DFT results

r2SCAN run on Sc6PdTe2 (Pnma) (remark: the magnetic order is undecided) finished: largest atomic magnetic moment = 0.07 Bohr magnetons, magnetization = 0.02 T, abs(P(EF)) = 2 %, energetic preference for ferromagnetism over the lowest-lying alternative ordering = 0.0 meV per magnetic atom
HSE06 run on Bi2O2(TeO3) (Cmc21) finished: theoretical direct gap Eg^dir = 3.76 eV, density = 7.76 g/cm³, formation energy with respect to competing phases = 54 meV per atom [experimental value: Bi2O2(TeO3) (Aem2): band gap 3.21 eV; Bi2O2(TeO3) (smirnite, Aem2): density 7.78 g/cm³ (specific gravity)]
r2SCAN+rVV10 run on K2Sn2S3(211) surface (I213) finished: γ_surf = 0.4 J m-2
r2SCAN run on Sn4Bi (R-3m) finished: rms Fermi velocity = 11.77 10⁵ m/s, ωp,a = 8.12 eV, plasma frequency ωp along b = 8.12 eV, plasma frequency for light polarized along c = 7.80 eV
a learned potential, harmonic, on a structure that the potential relaxed and DFT didn't run on ordered Hf0.5ZrTi0.5NiPt (Cm) finished: lowest Γ-point optical phonon frequency from a machine-learned potential (negative if imaginary) = -18 cm^-1, ML-potential frequency of the top Gamma-point phonon excluding the LO shift = 240 cm^-1, lowest vibrational wavenumber among modes that double the unit cell (machine-learned force field, negative when imaginary) = -16 cm^-1, largest imaginary phonon frequency from a machine-learning potential (given as negative, 0 if none) = -18 cm^-1, upper limit of the phonon spectrum predicted by an ML potential = 253 cm^-1
HSE06 run on lithium telluride (Li2Te) (Pnma) finished: theoretical VBM–CBM gap = 3.1 eV
strained cells' levels (r2SCAN, without spin-orbit coupling) run on monoclinic GaTe (C2/m) finished: hole deformation potential Ξh = 2.1 eV
r2SCAN+U run on BaCo2Mn2O8 (C2/m), temperature: 300 (remark: without scattering by spins) finished: phonon thermal conductivity κph in the direction where it is highest, from the Boltzmann equation with r2SCAN+U at room temperature = 43.07 W m-1 K-1, average κL at room temperature without isotope scattering (r2SCAN+U, phonon BTE) = 28.24 W m-1 K-1, lattice thermal conductivity along the a axis at room temperature from the Boltzmann transport equation with r2SCAN+U = 37.40 W m-1 K-1, lattice thermal conductivity along the b axis at room temperature (BTE, r2SCAN+U) = 43.07 W m-1 K-1, lattice thermal conductivity along the c axis at room temperature (BTE, r2SCAN+U) = 4.10 W m-1 K-1
PBEsol run on Po2Te3(10-11) surface (P3121) finished: γ_surf = 0.3 J m-2
r2SCAN run on NaSc5Ni4Bi4Te2 (P3m1) finished: density = 7.31 g/cm³, formation energy with respect to competing phases = 12 meV per atom, cohesive energy = 4.21 eV per atom
r2SCAN run on Os4Al4Ge3 (P-4c2) finished: G-modulus = 108 GPa, Young's modulus of elasticity = 275 GPa
r2SCAN run on RbBa2TiO4F(101) surface (I4/mcm) finished: ionisation energy = 5.1 eV
r2SCAN run on Ba6PbO8 (Fm-3m) finished: incompressibility = 75 GPa
r2SCAN run on ScHfN2 (P4/mmm) finished: 300 K resistivity of 8-nm-wide square nanowires calculated with the r²SCAN functional = 18.9 μΩ-cm
PBEsol run on Zr9S2 (P21/c), (011) surface finished: γ_surf = 1.7 J m-2
r2SCAN+U run on Cu3TiO4 (C2/m) finished: largest atomic magnetic moment = 0.68 Bohr magnetons, magnetization = 0.00 T, energetic preference for ferromagnetism over the lowest-lying alternative ordering = -2 meV per magnetic atom
r2SCAN, for the best-conducting or the mean polarisation run on CsLiYTe3 (Cmcm) finished: lowest plasmon energy for the electric field along the most conductive direction or averaged over directions = 1.62 eV
PBEsol run on Y4CON2 (R-3m) finished: G-modulus = 88 GPa, Young's modulus of elasticity = 219 GPa
r2SCAN run on LiAgCdSnSe4 (Pc) finished: incompressibility = 39 GPa
r2SCAN run on CsNbO2F2 (Pc) finished: density = 4.81 g/cm³, formation energy with respect to competing phases = -7 meV per atom, cohesive energy = 5.54 eV per atom
PBEsol run on Ba2CeTcO6 (Fm-3m) finished: G-modulus = 66 GPa, Young's modulus of elasticity = 172 GPa
r2SCAN+U run on Cu2ZnNiO4 (P4122) finished: net magnetic moment μ = 0.0 μB/atom
r2SCAN+rVV10 run on Y3Pd7Au2 (P4/mmm) finished: formation enthalpy = -0.9 eV per atom
phonons alone in r2SCAN, at 300 K run on Y2Zr3Ru2 (C2/c), spin-orbit: if heavy finished: electron-phonon resistivity ρe-ph at room temperature = 240.93 μΩ-cm, electron mean free path λ (300 K) = 1.1 nm